Simulation summary

formula & symmetry & system & method & remark & result & measured \\
\hline
AsGaHRb & P3m1 & - & PBEsol & - & lowest optical phonon at the zone centre (negative if imaginary) 77.67 cm⁻¹ & - \\
BaBi2Mn2 & I4/mmm & external pressure of 0.5 GPa & PBEsol+SOC & - & net moment 0.00 μB per atom & - \\
CdS3TeZn3 & Cm & under uniaxial strain of +1.5% in the [100] direction & Stillinger-Weber (force field) & - & energy relative to the unstrained cell 1.554 meV/atom; uniaxial stress, positive in tension 1.429 GPa & - \\
Ag2Cl6Hf & R-3 & - & r2SCAN+SOC & - & calculated smallest direct gap 3.493 eV & - \\
CaF2 & Pnma & - & HSE06 & doubtful: it includes the strain energy of another functional's geometry & energy relative to the fluorite structure 53.98 meV/atom & - \\
In2Pd & R-3m & - & r2SCAN & - & energy of formation -0.27 eV per atom & - \\
AsSnTe2Ti2 & P-4m2 & - & r2SCAN+D3(BJ) & - & volume 20.8 Å³ per atom & - \\
GaAlB2Sb4 & Pmm2 & +3% biaxial strain in the (001) plane & LDA & - & lowest optical phonon at the zone centre (negative if imaginary) 67.02 cm⁻¹ & - \\
AsAuCaSr & F-43m & - & BEEF-vdW & - & volume 26.8 Å³ per atom & - \\
CaPbSn2Te4 & P2/m & - & PET-OMAD-S (machine-learned potential) & without LO-TO splitting & top optical phonon 167 cm⁻¹ & - \\
In2O6SiZn & R-3 & - & PBEsol & - & mean electron mass 0.23 electron masses & - \\
RbKAuAs & P21/m & -2.25% biaxial strain in the (010) plane & optB88-vdW & - & calculated smallest direct gap 0.973 eV & - \\
Ti4C2SbAs & P-6m2 & on the lattice of Sc4C2SbAs & LAK & - & density of states within about 0.2 eV of the Fermi level 0.548 states/eV per atom & - \\
LaCuO3 & R-3c & -1.2% uniaxial strain along [0001] & r2SCAN & - & volume 11.4 Å³ per atom & unstrained LaCuO3 (R-3c): volume 11.54 Å³/atom (diffraction) \\
KCd2InSe4 & I-42m & - & WC & doubtful: it relaxed to a cell whose proportions differ from the given one's by over 8%; without LO-TO splitting & top optical phonon 226 cm⁻¹ & - \\
BSe & P-3m1 & - & r2SCAN+rVV10 & - & energy of formation -0.22 eV per atom & - \\
alpha-PbO & P4/nmm & - & LDA & - & calculated band gap 0.98 eV & band gap 1.94 eV (300 K, optical absorption) \\
C3NbSiW & P3m1 & +1.6% (10-10) biaxial strain & r2SCAN-L & - & volume 12.7 Å³ per atom & - \\
La2O6SrZr & R-3 & - & r2SCAN & - & static permittivity 26.7 & - \\
δ-Sb2Te & - & -0.75% (10-10) biaxial strain & HSE06+D3(BJ) & - & volume 29.4 Å³ per atom & - \\
Ge5Sn3 & Cm & - & r2SCAN & - & shortest distance from Ge to its first shell of neighbours 2.475 Å; longest distance from Ge to its first shell of neighbours 2.709 Å & - \\
Cr4Se5Te3 & R3 & - & SevenNet-0 (machine-learned potential) & - & volume 20.9 Å³ per atom & - \\
RhB2 & Pmmn & - & PBEsol+DMFT & - & largest lasting moment of a d shell in the paramagnet 0.049 μB; largest instantaneous moment of a d shell 1.288 μB; mass enhancement of the quasiparticles 1.051 & - \\
HfAg2 & P4/nmm & at 2.5 GPa & r2SCAN+SOC & doubtful & density of states within about 0.2 eV of the Fermi level 0.334 states/eV per atom & - \\